Calculated properties

NaBiPb2O6 (#12) | PBEsol | V/N 16.7 Å³ per atom
CSe2 (Pnma) | rVV10 | computed Eg^dir 1.911 eV
Co5Ge3 (#65), ε_biax = -1.2% in the (010) plane | PBEsol+DMFT | largest long-lived d-shell local moment in the paramagnetic state 0.388 μ_B | instantaneous d-shell moment (maximum over sites) 1.431 μ_B | quasiparticle mass enhancement factor m*/mb 1.589
TeO3 (P6322) | HSE06 | computed E_gap 1.84 eV [observed: TeO3 (R-3c): optical gap = 3.1 eV (at an unstated temperature, by diffuse reflectance)]
KNaMnH6 (F-43m) | PBEsol | maximum local spin moment 3.039 μ_B | spin-orbit-induced magnetic anisotropy energy (positive for an easy axis) 0.000 meV/atom | magnetocrystalline anisotropy energy per unit volume (positive values favor an easy axis) 0.000 MJ/m³ | orbital magnetic moment μL of the most magnetic species 0.002 μ_B
FeNi9Cu2 (#123) | PBEsol | V/N 10.6 Å³ per atom
AgNi3Cu2 (P-3m1) | HSEsol (remark: doubtful: the cell isn't fully relaxed) | V/N 12.3 Å³ per atom
TiCr2NbO8 (#21), P = 6 GPa | PBEsol | N(E) within ~0.4 eV of EF 0.302 states/eV per atom | electron spin polarization in an energy window around EF 97.58 % | maximum local spin moment 2.331 μ_B
Hf3V2C3N2 (#139) | r²SCAN+SOC (remark: doubtful: it includes the strain energy of another functional's geometry) | ΔEf -1.17 eV atom⁻¹
Ti2Ru6C (Fm-3m) | PET-MAD-S 1.6 (machine-learned potential) | ΔEf -0.30 eV atom⁻¹
Ir2Co5 (#166), ε_biax = +0.75% in the (0001) plane | PBEsol | lattice constant a 2.606 Å | unit-cell edge length c 42.49 Å | crystal density 13.54 g/cm³ | avg. NN distance rNN 2.473 Å | distance from cobalt to the closest atom in its first coordination shell 2.415 Å | longest Co–neighbour distance in the first coordination sphere 2.606 Å
ordered W0.75Mo0.25O3 (#47) | PBEsol | lowest zone-centre optic mode frequency (negative when imaginary) -381.9 cm^-1
PbHgSe2 (#156) | WC | CBM effective mass 0.12 m0
Ca2LaPt2PdGe3 (#38) | r2SCAN | Debye characteristic temperature from elastic data 257.2 K
ZrPt2Se6 (#12) | PET-MAD-S 1.6+D3(BJ) (machine-learned potential) (remark: without LO-TO splitting) | highest-frequency Γ mode without LO–TO splitting 234 cm^-1
SrScS2 (Imma), C2/m order | PET-OMat-S (machine-learned potential) | modulus of rigidity (Hill average) 42.18 GPa | VRH Young's modulus 104.6 GPa | highest Γ-point phonon frequency of the simulation cell 315.4 cm^-1 | ΔE relative to the R-3m configuration 72.50 meV/atom | Poisson's ratio (Voigt–Reuss–Hill average) 0.240 | polycrystalline longitudinal elastic wave velocity vl 5.799 km/s
Zr4ZnC2Bi (#187), ε_biax = +1% in the (10-10) plane | r2SCAN | N(E) within ~0.2 eV of EF 0.531 states/eV per atom | E(ε) − E(0) 2.198 meV/atom | avg. in-plane stress (+ = tension) 1.993 GPa
LiGaSnSe4 (#40) | HSE06 | crystal density 4.560 g/cm³ | avg. NN distance rNN 2.424 Å | lattice constant a 8.051 Å | b 8.288 Å | unit-cell edge length c 11.16 Å
Fe5Ni6Al (Immm) | PBEsol | computed E_gap 0.00 eV
Nb2SiC (P63/mmc) | LDA (remark: doubtful: it includes the strain energy of another functional's geometry) | ΔEf -0.65 eV atom⁻¹
Sr2CuF6 (#64) | SevenNet-0 (machine-learned potential) | V/N 15.5 Å³ per atom [observed: volume = 14.88 Å³/atom (diffraction)]
ordered SnZrS3.5Se0.5 (#156) | LDA | hole effective mass mh* harmonically averaged over directions 0.288 m0
Bi2OS2 (P4/nmm), at 8 GPa | HSE06+D3 | lattice constant a 3.855 Å | unit-cell edge length c 13.15 Å | crystal density 8.463 g/cm³ | avg. NN distance rNN 2.443 Å | distance from sulfur to the closest atom in its first coordination shell 2.443 Å | longest S–neighbour distance in the first coordination sphere 2.733 Å [observed: Bi2OS2 (tetragonal layered, CeOBiS2 type, P4/nmm) at ambient pressure: a = 3.961, c = 13.802 Å (300 K, synchrotron powder XRD)]
SrBi4O6Br2 (#139) | r²SCAN+D3(BJ) | N(E) within ~0.4 eV of EF 0.138 states/eV per atom